Compound	Space group	Case	experiment	Theory	Remark	Result
rhombohedral Ta3ZrO6	R-3	-	-	r2SCAN meta-GGA	-	ΔEf -2.87 eV/atom
infinite-layer SrCuO2	P4/mmm	u: 12.0, double counting: following, kelvin: 600	-	PBEsol+DMFT at 600 K with U = 12 eV, paramagnetic	-	largest dynamically screened local magnetic moment along a single axis in the paramagnetic phase (DMFT) 0.8 μ_B; largest equal-time local moment along one axis in DMFT 0.94 μ_B
TaNb4Si3	I4/mcm	-	-	r2SCAN meta-GGA	-	average volume per atom 16.0 Å³/atom
rhombohedral TlO	R-3m	-	-	HSE06 hybrid DFT	-	calculated Eg 0.50 eV
orthorhombic BaRaI3	Cmc2_1	-	-	r2SCAN+rVV10	the crystal is unstable	energy required to release solid I 3.01 eV/atom
Cu7Al7Cr6Se20	C2	-	-	r2SCAN+rVV10	-	ΔEf -0.63 eV/atom
trigonal CdBrCl	P-3m1	-	-	HSEsol	-	calculated smallest direct band-gap energy Eg,dir 4.23 eV; D_calc 4.47 g/cm3; E_compound − E_competing phases 6 meV/atom
hexagonal Sn6Co2V3Na	P6/mmm	-	-	a learned potential, which relaxed it where DFT didn't	-	average atomic volume at the MLIP-relaxed geometry 19.78 Å³/atom; formation energy (MLIP relaxation, no DFT) 0.042 eV/atom; E_hull (ML potential only, no DFT relaxation) 217 meV/atom
C4H2S4	P1	-	-	rev-vdW-DF2	-	average volume per atom 15.9 Å³/atom
orthorhombic AuK3O2	Ibam	-	-	r2SCAN meta-GGA	-	average volume per atom 20.4 Å³/atom
rhombohedral SnIn3AgP4	R3m	-	-	HSE06 hybrid DFT	-	calculated smallest direct band-gap energy Eg,dir 0.86 eV
triclinic Ti5Cu13Te11Se5	P1	-	-	r2SCAN+rVV10	-	D_calc 5.97 g/cm3; E_compound − E_competing phases 47 meV/atom; cohesive energy of the solid 3.99 eV/atom
SrSiP2	I-42d	-	-	r2SCANh	-	magnetization M 0.00 Bohr magnetons per atom
triclinic TaSn2O2F5	P-1	-	-	r2SCAN+rVV10	-	calculated smallest direct band-gap energy Eg,dir 3.55 eV
Gd3Au2In	P-3m1	-	-	r2SCAN meta-GGA	-	calculated Eg 0.00 eV
cubic MnCuSr2O6	Fm-3m	-	-	r2SCAN meta-GGA	-	magnetization M 0.60 Bohr magnetons per atom
tetragonal Th2YAs3	I4/mmm	-	-	r2SCAN meta-GGA	-	D_calc 8.14 g/cm3; E_compound − E_competing phases 8 meV/atom; cohesive energy of the solid 5.77 eV/atom; electronic density of states at the Fermi level N(EF) 0.44 per eV per atom
orthorhombic IrW3B3	Cmcm	-	-	r2SCAN meta-GGA	-	ΔEf -0.32 eV/atom
Cu2Ni3SnS6	P1	-	-	r2SCAN meta-GGA	-	maximum on-site magnetic moment 1.15 μ_B; magnetization 0.00 T
rhombohedral LuKS2	R-3m	-	volume 24.61 Å³/atom (301 K, diffraction)	r2SCAN+rVV10	-	average volume per atom 24.4 Å³/atom
triclinic TlRbBr3	P-1	-	-	HSE06 hybrid DFT	-	calculated Eg 2.83 eV
SrBiO2Br	Cmcm	-	-	HSEsol	-	magnetization M 0.00 Bohr magnetons per atom
tetragonal Be5Co2Fe8Si5	I4/m	-	-	r2SCAN meta-GGA	-	magnetization M 0.00 Bohr magnetons per atom
tetragonal V5Ba2O9	P4/mmm	-	-	DFT (PBE)	-	shear modulus of elasticity 118.4 GPa; Young's modulus of elasticity 292 GPa